| crystal | space group | case | functional | remark | result | observed |
|---|---|---|---|---|---|---|
| silica | Ibam | hydrogen dopant on an oxygen site (site 1 of 2), 1 in 36 | PBEsol+D3(BJ) | - | calculated widest gap near the Fermi level 3.151 eV; calculated gap between filled and empty levels 1.275 eV | undoped SiO2 (quartz, P3121): band gap = 9.0 eV (approximate) |
| palladium silicide | P4/nmm | (100) surface, 9.3 Å film | PBEsol | - | work function 4.73 eV | Pd2Si (P-62m): work function = 5.1 eV |
| Hf4MnRh3 | P4/mmm | - | PBEsol | - | lowest optical phonon at the zone centre (negative if imaginary) 50.11 cm⁻¹ | - |
| ScNiPt3Au | R3m | - | LDA | doubtful: it includes the strain energy of another functional's geometry | energy of mixing from ScNi4Au and ScPt4Au in the F-43m structure -56.16 meV/atom | - |
| BaFe2Al9 | P6/mmm | - | revTPSS | - | density of states within about 0.4 eV of the Fermi level 0.588 states/eV per atom | - |
| Ta3W4Cr | P4/mmm | - | AM05 | - | density of states within about 0.4 eV of the Fermi level 0.579 states/eV per atom | - |
| GaAl2N3 | P31m | (10-10) surface, 4.7 Å film | r2SCAN | - | calculated band gap 2.12 eV | GaAl2N3 (alloy, P63mc): band gap = 4.87 eV (film, optical transmittance and reflectance) |
| ZrTaC2 | R-3m | neutral interstitial boron, 32-atom cell, from the pure elements | r2SCAN | - | defect formation energy 3.23 eV | - |
| Rh2AlGaGe | Cm | - | r2SCAN | - | volume 15.4 Å³/atom | - |
| TaVRh6 | P4/mmm | - | r²SCAN+SOC | - | density of states within about 0.4 eV of the Fermi level 0.602 states/eV per atom | - |
| Ag5Cu2 | I4/mmm | gold dopant on a silver site (site 3 of 3), 1 in 25 | PET-OMat-S (machine-learned potential) | - | substitution energy -0.23 eV | - |
| Sc2ZrCoCu2Al3 | Amm2 | (010) surface, 17.0 Å film | r2SCAN | - | work function 3.36 eV | - |
| Zn2HgBiI3 | Pm | - | SevenNet-0 (machine-learned potential) | - | energy of formation -0.41 eV/atom | - |
| TlGeSbBr6 | P312 | neutral interstitial lithium, 27-atom cell | PBEsol+D3 | doubtful: the moment doesn't fit the electron count, so bands are partly filled on this k-mesh | calculated widest gap near the Fermi level 1.604 eV; calculated gap between filled and empty levels 0.000 eV | - |
| Ti5Nb2C6N | P1 | neutral N-on-C antisite (site 4 of 6), 28-atom cell, from the pure elements | HSE06 | doubtful: it includes the strain energy of another functional's geometry | defect formation energy -1.35 eV | - |
| NbW3S3Se5 | P3m1 | - | rVV10 | - | density of states within about 0.4 eV of the Fermi level 0.279 states/eV per atom | - |